Calculated properties

MoTiGe₂Si₂ (C2), (100) face, 6.3 Å thick by PBEsol => workfunction 4.42 eV
AuSbTe2 (R3m), (11-20) surface, 8.3 Å film by PBE => workfunction 4.72 eV
rutile zinc(II) fluoride, Al on the Zn site (Al(Zn)), 1/16 substitution by r²SCAN => a-axis lattice constant 4.709 Å, c-axis length 3.129 Å, doped-site bond distance d_avg, averaged over the 6 nearest neighbours 1.831 Å, ΔV_atom/V_atom 0.250 %
nickel(II) aluminate (Fd-3m), Cu on the Ni site (Cu(Ni)), 1/4 substitution by PBEsol => near-Fermi-level density of states (DOS, window half-width ≈ 0.4 eV) 0.423 states/eV per atom, DOS spin polarization near E_F -89.83 %, total spin moment per cell 7 Bohr magnetons, maximum site-projected spin moment 1.558 Bohr magnetons
Ge2Si3C3Sn2 (R3m), In substituting for Ge (site 2 of 2), 25% In by PBEsol => a-axis lattice constant 3.573 Å, c-axis length 46.00 Å, doped-site bond distance d_avg, averaged over the 4 nearest neighbours 2.568 Å, ΔV_atom/V_atom 1.806 %
PtSnS₄ (C2/m) by PBE+D3(BJ) => a-axis lattice constant 12.45 Å, b-axis lattice constant 3.616 Å, c-axis length 6.258 Å, theoretical density 6.002 g/cm3, nearest-neighbor distance averaged over all atoms 2.429 Å, lattice parameter β (conventional cell) 119.7 °
calcium magnesium silicide (Pnma) by r²SCAN+D3(BJ) (remark: doubtful: so small a gap may close between the k-points) => calculated electronic band gap 0.09 eV; vs measured: band gap 0.26 eV (photoemission)
rock-salt lithium chloride, (110) face, 14.3 Å thick by PET-OMat-S (machine-learned potential) => surface energy γ 0.30 J/m²
ZrHfSiGeO₈ (Pm) by r²SCAN+D3(BJ) (remark: doubtful) => effective mass of electrons 1.10 m0
ZnHgCdS₃ (P3m1) by Stillinger-Weber (force field) => B_0 77 GPa
Ga₄Se₃S (P3m1) by HSEsol => calculated maximum gap around the Fermi energy 1.669 eV, calculated E_gap (HOMO-LUMO) 1.669 eV
AlGa₃As₄ (Pm) by PBE => hole conductivity effective mass (directional harmonic mean) 0.130 m0